Calculated properties

| Formula | Symmetry | System | Functional | Remark | Result | observed |
|---|---|---|---|---|---|---|
| Fe2Ni | C2/m | - | HSE12s | doubtful | cell volume per atom 12.7 Å^3/atom | - |
| hexagonal mercury scandium gold silicide (HgScAu₂Si₂) | P6̄m2, No. 187 | (0001) in-plane biaxial strain of +4.5%, no out-of-plane cell relaxation | DFT-LDA | - | calculated band-gap energy 0.00 eV | - |
| rhombohedral V₃Nb₃Ir₂ intermetallic | R32, No. 155 | - | r2SCAN meta-GGA | doubtful: the average over energy may be far from the value at the Fermi level itself, and can even change the other way | average DOS within approximately ±0.2 eV of the Fermi level 0.603 states/eV per atom | - |
| monoclinic Co₄LuYCa₂Ge₄ | C2/m, No. 12 | - | HSE06 hybrid DFT | - | enthalpy of formation -0.20 eV atom⁻¹ | - |
| BaSO3 | P21/m | - | MGGAC | - | calculated band-gap energy 5.35 eV | - |
| Mg2PbSiPAs3 | P1 | - | PET-OMAD-S (machine-learned potential) | - | min. optical phonon freq. at Γ (imag. as negative) 52.80 cm^-1 | - |
| trigonal Pb₂CGe | P3m1, No. 156 | - | DFT (PBEsol) | without LO-TO splitting | highest phonon wavenumber at q = 0 (without LO–TO splitting) 468 cm^-1 | - |
| monoclinic TiRhAg intermetallic | C2/c, No. 15 | - | DFT (PBEsol) | - | bulk modulus B0 179 GPa | - |
| Cs2RbPF6 | Fm-3m | - | DFT (PBEsol) | - | C44 7.08 GPa; νH 0.346; speed of sound (longitudinal, polycrystalline) 3.472 km/s; transverse acoustic velocity vT in polycrystalline form 1.685 km/s; elastic Debye temperature θD 208.1 K | - |
| monoclinic Zn₂Si₂As₃P | C2, No. 5 | - | HSE06 hybrid DFT | - | calculated band-gap energy 1.79 eV | - |
| alpha-ZnCl₂ | - | - | r2SCAN meta-GGA | - | average lattice thermal conductivity at 300 K 0.972 W m⁻¹ K⁻¹; in-plane (⊥ c) lattice thermal conductivity at 300 K 0.747 W m⁻¹ K⁻¹; lattice thermal conductivity κL along c at 300 K 1.423 W m⁻¹ K⁻¹; isotopically pure lattice thermal conductivity κ_pure at 300 K, averaged over x, y and z 0.978 W m⁻¹ K⁻¹ | - |
| β-Ni₄Mo | - | +3% equibiaxial strain in (001) | DFT (PBEsol) | - | average DOS within approximately ±0.2 eV of the Fermi level 0.982 states/eV per atom; E(ε) − E(0) 15.09 meV per atom; mean biaxial stress (tension positive) 6.917 GPa | - |
| rutile GeO₂ | P4₂/mnm, No. 136 | [110] axis strained uniaxially by +2.4% | r2SCAN meta-GGA | - | calculated Eg^dir 2.267 eV | unstrained GeO2 (rutile, P42/mnm): band gap 4.68 eV (10 K, optical absorption) |
| hexagonal hafnium silicide (HfSi) | P6₃/mmc, No. 194 | - | r²SCAN+rVV10 | doubtful: it includes the strain energy of another functional's geometry | enthalpy of formation -0.18 eV atom⁻¹ | HfSi (Pnma): formation enthalpy -142.26 kJ/mol |
| monoclinic lead calcium molybdenum oxide (Pb₂CaMoO₆) | C2/m, No. 12 | - | HSE06 hybrid DFT | without LO-TO splitting | highest phonon wavenumber at q = 0 (without LO–TO splitting) 796 cm^-1 | - |
| TiTaInC | P63mc | - | DFT (PBEsol) | - | average DOS within approximately ±0.2 eV of the Fermi level 0.331 states/eV per atom; shear modulus (VRH average) 108.4 GPa; Hill-averaged Young's modulus 267.5 GPa; C11 317.6 GPa; C12 96.79 GPa; C13 99.08 GPa | - |
| orthorhombic Al₃Ga₂P₄As | Imm2, No. 44 | under 4 GPa pressure | PET-OMAD-S (machine-learned potential) | - | cell volume per atom 19.8 Å^3/atom | - |
| rhombohedral francium yttrium selenide (FrYSe₂) | R3̄m, No. 166 | [112̄0] axis strained uniaxially by -0.8% | DFT (PBEsol) | - | calculated band-gap energy 1.60 eV | - |
| monoclinic As₄Se₃Te₃ | Cm, No. 8 | - | r²SCAN+D3(BJ) | - | enthalpy of formation -0.06 eV atom⁻¹ | - |
| LaCeTiAlO6 | R3 | - | MACE-MPA-0 (machine-learned potential) | - | enthalpy of formation -3.35 eV atom⁻¹ | - |
| tetragonal PtNiRh₄La₂B₂ | I4/mmm, No. 139 | - | optB88-vdW | - | enthalpy of formation -0.70 eV atom⁻¹ | - |
| VMoNbS6 | Cm | +2% biaxial strain in the (001) plane | PBEsol+DMFT | - | maximum long-time d-shell magnetic moment in the paramagnetic phase 0.398 Bohr magnetons; largest instantaneous d-shell magnetic moment 1.801 Bohr magnetons; ratio of the quasiparticle effective mass to the band mass 1.305 | - |
| monoclinic Hg₄Mg₂SeS₅ | Cm, No. 8 | - | DFT (PBEsol) | doubtful: it relaxed to a cell whose proportions differ from the given one's by over 8% | calculated band-gap energy 0.47 eV | - |
| trigonal mercury zinc telluride (HgZnTe₂) | P3m1, No. 156 | - | LC-ωPBE | - | calculated band-gap energy 5.09 eV | - |
| monoclinic SnGe₅P₆ | Cm, No. 8 | under 1.5 GPa pressure | rVV10 | - | cell volume per atom 22.7 Å^3/atom | - |
| LuLaN2 | R-3m | - | HSE06 hybrid DFT | - | calculated Eg^dir 1.067 eV | - |
| MgLu2HfO6 | R-3 | - | r2SCAN meta-GGA | - | density ρ 8.623 g cm⁻³; mean NN distance 2.105 Å; unit-cell edge length a 5.545 Å; c-axis length 14.07 Å; mean Lu-site bond distance (CN = 3) 2.167 Å | - |
| trigonal Ti₂W₂S₇Se | P3m1, No. 156 | - | GFN1-xTB (tight binding) | doubtful: it relaxed to a cell whose proportions differ from the given one's by over 8% | calculated band-gap energy 0.00 eV | - |
| tetragonal lanthanum silver molybdenum oxide (LaAgMo₂O₈) | I4̄, No. 82 | - | RS-DDH+SOC | - | calculated Eg^dir 4.470 eV | - |
| tetragonal HfScCu intermetallic | P4/nmm, No. 129 | at the lattice parameters of HfTiCu | HSE06 hybrid DFT | - | net spin moment 0.24 Bohr magnetons per atom | - |
| CaRu2S4O2 | C2 | - | DFT-LDA | doubtful: it includes the strain energy of another functional's geometry | enthalpy of formation -1.02 eV atom⁻¹ | - |
| tetragonal TaRuNiAl intermetallic | P4mm, No. 99 | - | DFT (PBEsol) | - | bulk modulus B0 211 GPa | - |